formula; space group; system; measured; theory; remark; result
AgPb intermetallic; Pm-3m; (110) face, d_slab = 15.5 Å; -; PET-OMat-S (machine-learned potential); -; surface energy 0.3 J/m²
thortveitite (Sc2Si2O7); C2/m; (110) surface, 10.1 Å film; -; PBEsol; -; calculated smallest direct gap 4.330 eV
strontium disilicide; R-3m; V_{Sr}^{0} center, Si-rich limit, 36-atom supercell; -; PBE; doubtful: it includes the strain energy of another functional's geometry; formation energy 1.1 eV
Si6C5Ge; P31m; Sn_{Si} center (site 3 of 3), 1 of 18 replaced; -; rVV10; -; "calculated widest gap near the Fermi level 1.530 eV; calculated gap between filled and empty levels 1.530 eV"
scandium tantalum niobium oxide Sc2TaNbO8; Cmmm; -; -; r2SCAN+D3(BJ)-ATM; -; formation energy -3.4 eV per atom
Zr2SiGeO8; I-4; neutral Zr vacancy (site 2 of 2), 24-atom cell, from the pure elements; -; PBEsol; -; formation energy 16.7 eV
TiSiGe; F222; Nb_{Ti} center (next to 4 Ge and 6 Si), 25% Nb doping; -; PBE; -; density of states within about 0.4 eV of the Fermi level 0.313 states/eV per atom
CuGaSSe; Cc; (010) face, d_slab = 3.8 Å; -; PBEsol; -; electron affinity 3.6 eV
V2NbBC2; P3m1; -; -; PBE; -; formation energy -0.5 eV per atom
titanium monoselenide; Pnma; (010) face, d_slab = 6.8 Å; -; PBE; doubtful: it includes the strain energy of another functional's geometry; surface energy 0.9 J/m²
LaTaO4; Cmc21; (010) surface, 22.0 Å film; -; PBE; doubtful: it includes the strain energy of another functional's geometry; surface energy 0.8 J/m²
GeSiO4; P-421m; V_{O}^{0} center (next to 1 Ge and 2 Si), 24-atom cell, chemical potentials of the pure elements; -; MACE-MPA-0+D3(BJ) (machine-learned potential); -; formation energy 5.6 eV
magnesium tin sulfide Mg2SnS3; Immm; (010) face, d_slab = 11.0 Å; -; PBEsol; -; surface energy 0.2 J/m²
cubic CsHgCl3; Pm-3m; -; volume 32.20 Å³/atom (diffraction); PET-MAD-S 1.6 (machine-learned potential); -; volume 30 Å³ per atom
InAlSbAs; P3m1; Ge substituting for In (next to 3 As and 1 Sb), 1 in 9; -; LDA; doubtful; substitution energy 1.0 eV
Si2CN4; Aea2; (100) surface, 5.5 Å film; -; PBE; -; ionization potential 6.4 eV